RbNa2Ge17 (Fd-3m): theory against experiment

### Volume
| source | value | notes |
|---|---|---|
| r²SCAN | 23.44 Å³/atom | calculated |
| lab | 23.21 Å³/atom | diffraction |